formula; space group; system; method; result; experiment
monoclinic GeNi₄Si₃; No. 6; -1.2% (010) biaxial strain; DFT-PBE; "unit-cell parameter a 5.144 Å; unit-cell parameter b 3.463 Å; unit cell dimension c 5.604 Å; D_calc 6.515 g/cm^3; mean distance to the closest neighbouring atom 2.297 Å; shortest Ni–neighbor distance in the first coordination shell 2.274 Å"; -
hexagonal AuScSi; No. 187; -; DFT-PBE; "unit-cell parameter a 4.255 Å; unit cell dimension c 6.855 Å; D_calc 8.343 g/cm^3; mean distance to the closest neighbouring atom 2.627 Å"; a = 4.212 Å (single crystal, single-crystal diffractometry)
orthorhombic KNi₂O₄Rb₃; No. 38; -2.4% (001) biaxial strain; DFT-PBE; "unit-cell parameter a 5.792 Å; unit-cell parameter b 5.798 Å; unit cell dimension c 13.26 Å; D_calc 3.557 g/cm^3; mean distance to the closest neighbouring atom 2.182 Å; shortest O–neighbor distance in the first coordination shell 1.698 Å"; -
orthorhombic GeSiSn; No. 25; -; DFT-r2SCAN; "unit-cell parameter a 4.139 Å; unit-cell parameter b 4.170 Å; unit cell dimension c 17.76 Å; D_calc 4.756 g/cm^3; mean distance to the closest neighbouring atom 2.512 Å; shortest Si–neighbor distance in the first coordination shell 2.425 Å"; -
tetragonal O₆PbSrTi₂; No. 123; -2% (001) biaxial strain; DFT-r2SCAN; "unit-cell parameter a 3.842 Å; unit cell dimension c 7.967 Å; D_calc 6.872 g/cm^3; mean distance to the closest neighbouring atom 2.094 Å; shortest Sr–neighbor distance in the first coordination shell 2.716 Å; distance from Sr to its farthest first-shell neighbor 2.735 Å"; -
orthorhombic O₉TeW₂; No. 65; -; DFT-PBE; "unit-cell parameter a 7.448 Å; unit-cell parameter b 12.78 Å; unit cell dimension c 3.831 Å; D_calc 5.822 g/cm^3; mean distance to the closest neighbouring atom 1.917 Å; shortest O–neighbor distance in the first coordination shell 1.915 Å"; -
h-BN; -; -3% (0001) biaxial strain; rev-vdW-DF2; "unit-cell parameter a 2.435 Å; unit cell dimension c 6.511 Å; D_calc 2.466 g/cm^3; mean distance to the closest neighbouring atom 1.406 Å; shortest B–neighbor distance in the first coordination shell 1.406 Å; distance from B to its farthest first-shell neighbor 1.406 Å"; "unstrained BN (hexagonal, P63/mmc): a = 2.5, c = 6.66 Å (298 K); unstrained BN (layered, graphite-like, P63/mmc): density 2.25 g/cm³"
AlHO₂; -; 2D sheet, in-plane uniaxial ε = -1.2%, ⊥ shortest lattice translation; DFT-PBEsol; "unit-cell parameter a 2.898 Å; unit-cell parameter b 3.630 Å; geometric thickness (center to center of the outermost atoms) 5.285 Å; distance from O to its farthest first-shell neighbor 1.986 Å; in-plane lateral strain 0.274 %"; -
Ti3CuAl2; P2/m; +2% biaxial strain in the (001) plane; DFT-PBE; "unit-cell parameter a 4.924 Å; unit-cell parameter b 2.918 Å; unit cell dimension c 6.693 Å; D_calc 4.512 g/cm^3; mean distance to the closest neighbouring atom 2.679 Å; shortest Ti–neighbor distance in the first coordination shell 2.692 Å"; -
hexagonal Co₃MoRu₃W; No. 187; 20 GPa; DFT-PBE; "unit-cell parameter a 5.235 Å; unit cell dimension c 4.137 Å; D_calc 12.85 g/cm^3; mean distance to the closest neighbouring atom 2.549 Å; shortest Mo–neighbor distance in the first coordination shell 2.552 Å; distance from Mo to its farthest first-shell neighbor 2.618 Å"; -
Ni2AsI; R3m; at 2 GPa; DFT-PBE; "unit-cell parameter a 3.876 Å; unit cell dimension c 19.29 Å; D_calc 6.336 g/cm^3; mean distance to the closest neighbouring atom 2.318 Å; d_avg (Ni site to first-shell neighbours) 2.302 Å"; -
α-P₂Zn₃; No. 137; -; DFT-PBEsol; "unit-cell parameter a 7.986 Å; unit cell dimension c 11.22 Å; D_calc 4.790 g/cm^3; mean distance to the closest neighbouring atom 2.342 Å; shortest P–neighbor distance in the first coordination shell 2.316 Å; distance from P to its farthest first-shell neighbor 2.555 Å"; a = 8.097, c = 11.45 Å (tetragonal), density 4.485 g/cm³ (300 K, pycnometry)